DFT results

Q: What does r2SCAN+D3(BJ) give for Mg₂TiSnO₆ (R3)?
A: The static dielectric constant is 13.8.

Task: estimate the DFT-LDA result for titanium aluminide (TiAl) (Pnma).
Answer: volume 15.4 Å³ per atom

Q: What does r2SCAN meta-GGA give for NaTlSeTe (I2₁2₁2₁) (remark: without LO-TO splitting)?
A: The highest zone-center phonon is 184 cm⁻¹.

Task: estimate the DFT-LDA result for ordered PdIn₀.₅Ga₀.₅ (Fm3̄m).
Answer: volume 15.4 Å³ per atom

Task: estimate the HSE06 hybrid DFT result for Ca2Bi2O7 (C2/m) (on the lattice of Ca2V2O7).
Answer: theoretical smallest direct gap 2.248 eV

Q: What does DFT (PBEsol) give for Pd2AgSn (Fm-3m)?
A: The bulk modulus is 156 GPa.

In experiments on Mg3BN3 (P63/mmc), the volume is 12.46 Å³/atom (diffraction).
Task: estimate the rVV10 result for hexagonal magnesium boron nitride.
Answer: volume 12.7 Å³ per atom

Q: What does HSE06 hybrid DFT give for MgPb₄Se₃S₂ (Immm) (remark: doubtful: it includes the strain energy of another functional's geometry)?
A: The energy of mixing from MgPb4S5 and MgPb4Se5 in the Immm structure is 10.93 meV/atom.

As measured, In0.25Ga0.75N (alloy, wurtzite, P63mc) has a band gap of 2.71 eV (film, spectroscopic ellipsometry).
Q: What does HSE06 hybrid DFT give for ordered In₀.₂₅Ga₀.₇₅N (P3m1)?
A: The theoretical band gap is 1.88 eV.

Task: estimate the r2SCAN meta-GGA result for ordered HgSe₀.₂₅Te₀.₇₅ (Pm).
Answer: formation energy -0.20 eV per atom

Q: What does HISS give for Sr2Au3Si (R-3m) (remark: without LO-TO splitting)?
A: The highest zone-center phonon is 200 cm⁻¹.

Q: What does PBEsol+D3(BJ) give for HgZn3S3Se (R3m)?
A: The volume is 20.9 Å³ per atom.

Q: What does optB88-vdW give for tistarite (titanium(III) oxide)?
A: The density of states within about 0.4 eV of the Fermi level is 0.578 states/eV per atom.

Q: What does SevenNet-l3i5 (machine-learned potential) give for CsIrSe₂ (R3̄m)?
A: The bulk modulus is 62 GPa.

In experiments on FeSnF6 (R-3), the volume is 14.09 Å³/atom (diffraction).
Task: estimate the PET-OMat-S (machine-learned potential) result for FeSnF₆ (R3̄).
Answer: volume 15.1 Å³ per atom

Task: estimate the optB88-vdW result for Fe₂CoGe (P4/mmm) (-0.5% biaxial strain in the (100) plane).
Answer: density of states within about 0.2 eV of the Fermi level 0.969 states/eV per atom, mean Fermi velocity 1.814 10⁵ m/s, spin polarisation near the Fermi level -71.79 % and largest spin moment on one atom 2.304 μB

Task: estimate the PET-OMat-S (machine-learned potential) result for Au₄CuSi (P4/mmm).
Answer: formation energy 0.03 eV per atom

Q: What does HSE06+BSE give for ordered Sc₀.₂₅Ga₀.₂₅Al₀.₅N (Pm) (at 4 GPa)?
A: The refractive index at 589 nm with excitons is 2.389.

Task: estimate the r2SCAN meta-GGA result for Pb₂CdS₂Se (P3m1).
Answer: lowest optical phonon at the zone centre (negative if imaginary) 44.48 cm⁻¹

Task: estimate the DFT (PBEsol) result for GeSi₂ (Imm2).
Answer: lowest optical phonon at the zone centre (negative if imaginary) 99.64 cm⁻¹, mean lattice thermal conductivity at 300 K 66.86 W/(m K) and mean lattice thermal conductivity at 300 K with a single isotope of each element 74.51 W/(m K)

Q: What does DFT (PBEsol) give for Hg₂ZnSTe₂ (Cm)?
A: The volume is 28.9 Å³ per atom.

Task: estimate the WC result for AuCaBi (F4̄3m).
Answer: density of states within about 0.4 eV of the Fermi level 0.148 states/eV per atom

Q: What does PET-OMAD-S+D3(BJ) (machine-learned potential) give for TiAuIn (F4̄3m) (+2% biaxial strain in the (001) plane)?
A: The volume is 20.0 Å³ per atom.

Task: estimate the AM05 result for barium diphosphate (Ba₂P₂O₇) (C2/m).
Answer: lowest optical phonon at the zone centre (negative if imaginary) -73.54 cm⁻¹